Computed values

When Sc2InGaO6 [Cm, No. 8] is calculated with DFT-PBEsol, the theoretical smallest direct gap is 3.495 eV.
We ran MACE-MPA-0 (machine-learned potential) on In2Ga3P5 [R3m, No. 160] and found that its volume is 23 Å³ per atom.
We ran DFT (LDA) on an ultrathin sheet of Ga2TeSe (remark: doubtful) and found that its ionization potential is 5.4 eV.
When unstrained CdS (P63mc) is measured, the band gap is 2.4 eV (295 K). When wurtzite CdS (+2.4% uniaxial strain along [0001]) is calculated with PBE+D3, the theoretical smallest direct gap is 1.099 eV.
We ran GFN1-xTB (tight binding) on Ti3SeS2 [P-6m2] and found that its volume is 16 Å³ per atom.
We ran DFT-PBEsol on InAlPAs [Pmm2] (-3% biaxial strain in the (001) plane) and found that its lowest optical phonon at the zone centre (negative if imaginary) is 71.02 cm⁻¹.
When Ta3Si3CGe5 [P3m1] is calculated with DFT-PBEsol, the energy of formation is 0.4 eV per atom.
When AlBNSb [P-6m2, No. 187] is calculated with PBE+D3(BJ), the volume is 16 Å³ per atom.
In experiments on HfO2 (monoclinic, P21/c) at ambient pressure, the smallest direct gap is 5.61 eV (powder, 300 K, diffuse reflectance). When HfO2 [P42/nmc] (at 6 GPa) is calculated with revPBE, the theoretical smallest direct gap is 4.896 eV.
We ran PET-OMat-S (machine-learned potential) on Ti3Hf2C2N3 [R3m, No. 160] (+2.4% biaxial strain in the (0001) plane) and found that its energy relative to the unstrained cell is 19.35 meV/atom and its mean in-plane stress, positive in tension is 11.59 GPa.
We ran PBE+U on CsMnNiF6 [Imma] and found that its energy of formation is -2.8 eV per atom.
When InP (P63mc) is measured, the band gap is 1.42 eV (nanostructure, 300 K, photoluminescence). When wurtzite InP [P63mc, No. 186] is calculated with DFT-HSE06, the theoretical band gap is 1.6 eV.
Experiment gives Zr (P63/mmc) a volume of 23.28 Å³/atom (diffraction). We ran DFT-r2SCAN on alpha-Zr [P63/mmc, No. 194] and found that its volume is 24 Å³ per atom.
We ran DFT-PBE on L12 Pt3In [Pm-3m] (+0.8% biaxial strain in the (111) plane) and found that its density of states at the Fermi level is 0.867 states/eV per atom, its mean Fermi velocity is 3.700 10⁵ m/s, its energy relative to the unstrained cell is 2.076 meV/atom and its mean in-plane stress, positive in tension is 2.433 GPa.
When SnSi5C6 [P3m1] is calculated with GFN1-xTB (tight binding), the elastic constant C13 is 82.64 GPa, the elastic constant C33 is 424.8 GPa, the elastic constant C44 is 96.80 GPa, the Poisson's ratio (Hill average) is 0.244, the Vickers hardness (empirical estimate) is 18.76 GPa and the longitudinal speed of sound in a polycrystal is 9.628 km/s.
Experiment gives In (I4/mmm) a volume of 26.02 Å³/atom (diffraction). We ran DFT-PBEsol on bcc In and found that its volume is 26 Å³ per atom.
Experimentally, GaN (P63mc) has a volume of 11.52 Å³/atom (diffraction). When wurtzite GaN [P63mc, No. 186] is calculated with MACE-MPA-0 (machine-learned potential), the volume is 12 Å³ per atom.
Experiment gives unstrained NbN (P-6m2) a volume of 10.44 Å³/atom (diffraction). When WC-type NbN [P-6m2] (-1% uniaxial strain along [0001]) is calculated with DFT-r2SCAN, the volume is 11 Å³ per atom.
When Ru (P63/mmc) is measured, the volume is 13.55 Å³/atom (diffraction). When fcc Ru is calculated with DFT-PBE, the volume is 14 Å³ per atom.
When FeCo2Ni [P4mm] is calculated with DFT-r2SCAN (remark: doubtful: it includes the strain energy of another functional's geometry), the energy of formation is 0.0 eV per atom.
We ran DFT-PBE on Co3NiGe4 [R3, No. 146] and found that its energy of formation is -0.2 eV per atom.
When Eu2Au2In [P4/mbm, No. 127] is calculated with PBE+U, the volume is 28 Å³ per atom.
We ran DFT-HSE06 on cubic PbTiO3 [Pm-3m] and found that its theoretical smallest direct gap is 2.772 eV.
When TiSnS3Se [P3m1] is calculated with PET-OMat-S+D3(BJ) (machine-learned potential), the lowest optical phonon at the zone centre (negative if imaginary) is 26.21 cm⁻¹.
We ran MACE-MPA-0 (machine-learned potential) on Ca2ScNbO6 [Pmm2, No. 25] and found that its lowest optical phonon at the zone centre (negative if imaginary) is 57.25 cm⁻¹.
We ran DFT-r2SCAN on Cd2SeTe [Ima2, No. 46] and found that its volume is 32 Å³ per atom.
We ran DFT-PBE on Co2Au2In3Al3 [Pm, No. 6] (remark: doubtful) and found that its density of states within about 0.2 eV of the Fermi level is 0.349 states/eV per atom.
We ran DFT-PBE on TiW2 [Cmmm, No. 65] and found that its volume is 16 Å³ per atom.
We ran DFT-PBEsol on W3Nb4 [R3m, No. 160] and found that its volume is 17 Å³ per atom.
When CSi2N4 [P21/m] is calculated with GFN1-xTB (tight binding), the volume is 9 Å³ per atom.
When InAl4GaN6 [P3m1, No. 156] is calculated with DFT-PBE, the hole mass (harmonic mean over directions) is 0.800 m_e.
When fluorite-type CoSi2 [Fm-3m, No. 225] (+2% uniaxial strain along [111]) is calculated with GFN1-xTB (tight binding), the energy relative to the unstrained cell is 2.346 meV/atom and the uniaxial stress, positive in tension is 2.643 GPa.